First-principles data

formula & symmetry & functional & remark & highest zone-center phonon frequency [cm⁻¹] & expt. \\
\hline
silicon carbide (SiC) & Fmmm & PET-MAD-S 1.6 (machine-learned potential) & without LO-TO splitting & 1158 & SiC (3-layer polytype, F-43m): highest zone-centre phonon 795 cm⁻¹ (Raman) \\